Simulation summary

ordered Ba0.5Sr0.5O [#166], -3% biaxial strain in the (0001) plane; PBEsol+D3(BJ) (remark: without LO-TO splitting); maximum zone-center phonon frequency (no LO-TO splitting): 444 cm⁻¹
ordered Sn0.2Si0.8C [#119]; r2SCAN (remark: doubtful); harmonic average of the effective mass of holes over crystal directions: 0.516 m₀
alpha-GeTe, +0.75% biaxial strain in the (0001) plane; PET-OMAD-S (machine-learned potential) (remark: without LO-TO splitting); maximum zone-center phonon frequency (no LO-TO splitting): 103 cm⁻¹; vs measured: unstrained GeTe (rhombohedral ferroelectric, R3m): highest zone-centre phonon 127 cm⁻¹ (Raman scattering)
Au2ZnSnSe4 [#40]; r2SCAN; DOS within ~0.4 eV of EF: 0.364 states/eV per atom
Sc3AlN4 [Cmmm], +1% uniaxial strain along [001]; CHGNet 0.3.0 (machine-learned potential); E_strained − E_unstrained: 0.715 meV per atom; stress along the uniaxial loading direction (positive for tension): 1.863 GPa
ordered ZnS0.5Se0.5 [#8], +0.5% biaxial strain in the (100) plane; MACE-MPA-0 (machine-learned potential); V/N: 22 Å³/atom
Li2Lu [#227]; PBEsol; heat of formation: 0.2 eV/atom
TlBiS2 [#194]; AM05; theoretical direct band gap: 0.411 eV; vs measured: TlBiS2 (R-3m): band gap 0.4 eV